{"formula": "ZnNaKO2", "sg": "C2/m, #12", "xc": "r²SCAN", "cell volume per atom [Å3/atom]": 14.8, "measured": "ZnNaKO2 (P21/c): volume 15.13 Å³/atom (diffraction)"}
{"formula": "MgP4", "sg": "P21/c, #14", "xc": "r²SCAN", "cell volume per atom [Å3/atom]": 19.7, "measured": "volume 19.46 Å³/atom (diffraction)"}
{"formula": "BiLi3H", "sg": "Immm, #71", "xc": "optB86b-vdW", "cell volume per atom [Å3/atom]": 17.3}
{"formula": "AlPBr5Cl3", "sg": "R3", "xc": "r2SCAN+D4", "cell volume per atom [Å3/atom]": 34.2}